* Cd2Pb2SSe2Te in Amm2, No. 38: WC calculated smallest direct gap 0.944 eV
* ZnHfO3 (zinc hafnium oxide) in R3c, No. 161: DD-r2SCANH calculated smallest direct gap 6.350 eV
* In2PbF4 (indium lead fluoride) in I4/mmm, No. 139: rVV10 calculated smallest direct gap 2.222 eV
* CaGeTe2 in R-3m, No. 166, under an applied pressure of 2 GPa: r2SCAN meta-GGA calculated smallest direct gap 1.690 eV
* In3AlP3As in Amm2, No. 38, -1.2% (010) biaxial strain: HSE06 hybrid DFT calculated smallest direct gap 1.636 eV
* In2Al2SbAs3 in Cm, No. 8: SCAN+rVV10 calculated smallest direct gap 0.643 eV
* V-Pt-Ga compound VPtGa in F-43m, No. 216, with the lattice vectors of TaPtGa: DFT (PBEsol) calculated smallest direct gap 0.287 eV
* SnSSe in P2_1/m, No. 11: DSH calculated smallest direct gap 2.003 eV
* CuPt-type InGaP2, +2% (10-10) biaxial strain: HSE06 hybrid DFT calculated smallest direct gap 1.242 eV; vs measured: unstrained InGaP2 (CuPt-ordered, R3m): band gap 1.8 eV (298 K, approximate, spontaneously ordered sample)
* Cd3ZnO4 (cadmium zinc oxide) in Pm, No. 6, shear strain of +3.6% between the [001] and [010] directions: HSE06 hybrid DFT calculated smallest direct gap 1.067 eV; vs measured: unstrained Cd3ZnO4 (alloy, Fm-3m): optical gap 2.8 eV
* Cu2CdGeSeTe3 in Cm, No. 8, +1.5% biaxial strain parallel to (001), zero out-of-plane strain: HSE06 hybrid DFT calculated smallest direct gap 0.636 eV, energy relative to the unstrained cell 4.216 meV/atom, mean in-plane stress, positive in tension 1.585 GPa
* Sr3S2Te in P-3m1: r2SCAN meta-GGA calculated smallest direct gap 2.555 eV
* Hf-Ti-Fe-Al compound HfTi2Fe3Al6 in Imm2, No. 44, with the lattice vectors of HfTi2Ru3Al6: HSE06 hybrid DFT calculated smallest direct gap 0.744 eV
* ZnSe in P3m1, +3% biaxial strain in the (0001) plane, other dimensions held: r2SCANh calculated smallest direct gap 2.165 eV; vs measured: unstrained ZnSe (F-43m): band gap 2.8 eV (0 K)
* BeCdSn2As4 (beryllium cadmium tin arsenide) in I-4, No. 82: PBEsol+D3(BJ) (remark: doubtful: the gap is so narrow that the bands may be crossed or inverted) calculated smallest direct gap 0.054 eV
* CaBi2ZrO6 (calcium bismuth zirconium oxide) in R3, No. 146, under an applied pressure of 6 GPa: revM11 calculated smallest direct gap 9.390 eV
* Na4Be4AsP3 in Imm2, No. 44: HSE12 calculated smallest direct gap 2.244 eV
* platinum disulfide (PtS2) in R-3m, No. 166, -2.4% (0001) biaxial strain: GW (G0W0 from PBE) calculated smallest direct gap 1.542 eV
* Al3NAs2 in I-4m2, No. 119, under an applied pressure of 8 GPa: AK13 calculated smallest direct gap 1.173 eV
* Pb4SSe2Te in P2/m, No. 10, +0.8% (001) biaxial strain: optB88-vdW calculated smallest direct gap 0.438 eV
* Na2SnTeO6 in R3, No. 146: DD-RSH-CAM calculated smallest direct gap 6.649 eV
* Zn4SnSiO8 in I-4, No. 82: HSE06 hybrid DFT calculated smallest direct gap 3.663 eV
* Mg2PbSiP4 in I-4, No. 82: SCAN0 calculated smallest direct gap 2.985 eV
* B1 magnesium selenide, uniaxially strained by +3.6% along [001]: DD-r2SCANH calculated smallest direct gap 4.045 eV; vs measured: unstrained MgSe (zinc blende, F-43m): band gap 4.05 eV (300 K)
* RuPSe in P21/c: HSE06 hybrid DFT calculated smallest direct gap 1.501 eV
* CuTlSe2 (copper thallium selenide) in I-42d, No. 122, with the lattice vectors of CuInSe2: B1WC (remark: doubtful: the k-mesh, or the interpolation on it, may be too coarse) calculated smallest direct gap 0.313 eV
* Ga2BN2P in Imm2, +2% uniaxial strain along [001]: GLLB-SC calculated smallest direct gap 1.952 eV
* Ca4GeSe5 in I4: HSE06 hybrid DFT calculated smallest direct gap 2.961 eV
* rock-salt sodium bromide, uniaxially strained by -1% along [110]: HSE06@PBE calculated smallest direct gap 5.302 eV; vs measured: unstrained NaBr (rock-salt, Fm-3m): band gap 7.5 eV (approximate)
* InB3As2Sb2 in P-4m2: MS0 calculated smallest direct gap 0.350 eV
* Cd2Pb2ZnSe5 (cadmium lead zinc selenide) in R3m, No. 160, with the lattice vectors of Cd2Hg2ZnSe5: DFT (PBEsol) calculated smallest direct gap 1.172 eV
* Ti2Pt2GeSi in R3m, No. 160: DFT (PBEsol) calculated smallest direct gap 1.178 eV